DFT results

With PBEsol+DMFT, we obtain for PdInO2 [P6_3/mmc, #194] a calculated VBM–CBM gap of 0.00 eV. With hybrid DFT (HSE06), we obtain for Cd2HgZnTe3S [Pmm2, #25] a heat of formation of -0.54 eV per atom. With hybrid DFT (HSE06), we obtain for CoPt3 [C2/m] (+1.2% biaxial strain in the (001) plane) a magnetic moment of 0.86 μB/atom. When unstrained Co0.25Pt0.75 (Pm-3m) is measured, the saturation moment per atom is 0.7 μB. With hybrid DFT (HSE06), we obtain for cubic Cs2NaAlF6 [Fm-3m] (-1% biaxial strain in the (001) plane) a volume of 16.2 Å³ per atom. In experiments on unstrained Cs2NaAlF6 (R-3m), the volume is 16.46 Å³/atom (diffraction). With HSE03, we obtain for boron phosphide (BP) [R-3m, #166] (remark: doubtful: it includes the strain energy of another functional's geometry) a relative energy vs. the sphalerite-type polymorph of 108.9 meV/atom. Calculations on YRhPtPd [Pmmm] with DFT (r2SCAN) yield a heat of formation of -0.80 eV per atom. With r²SCAN+D3(BJ)-ATM, we obtain for Cs2AgGaF6 [Fm-3m, #225] an average electronic part of the relative permittivity of 2.529, an isotropically averaged refractive index n(λ → ∞) of 1.590 and a birefringence n∥ − n⊥ relative to the optic axis of 0.000. Calculations on CoP2O6 [P-31m] with hybrid DFT (HSE06) (remark: not the ground state) yield a magnetic moment of 0.33 μB/atom. Calculations on AgGaGe5 [P4/mmm, #123] with hybrid DFT (HSE06) yield a softest optical mode frequency at q = 0 (negative if unstable) of -47.47 cm-1. Calculations on InAl3P2Sb2 [Cm, #8] with DFT-PBEsol yield a heat of formation of -0.26 eV per atom. With HSE12s, we obtain for Li4ZrS4 [I-42m, #121] a calculated direct gap Eg,dir of 4.368 eV. With TM, we obtain for ZnHgPb2O6 [R3, #146] an enthalpy of mixing ΔH_mix from the R3c end members ZnPbO3 and HgPbO3 of 13.20 meV/atom. Calculations on rock-salt SnS [Fm-3m] with WC yield a volume of 23.7 Å³ per atom. As measured, it has a volume of 24.39 Å³/atom (diffraction). Calculations on AgLaY [Cmcm, #63] with DFT (r2SCAN) yield a heat of formation of -0.18 eV per atom. Calculations on Mg2HgZn3O6 [P3m1, #156] with DFT-PBEsol (remark: without LO-TO splitting) yield a maximum zone-center phonon frequency (no LO-TO splitting) of 612 cm-1. Calculations on HgZrF6 [R-3] with TASK (remark: doubtful) yield a hole effective mass mh* harmonically averaged over directions of 1.134 mₑ.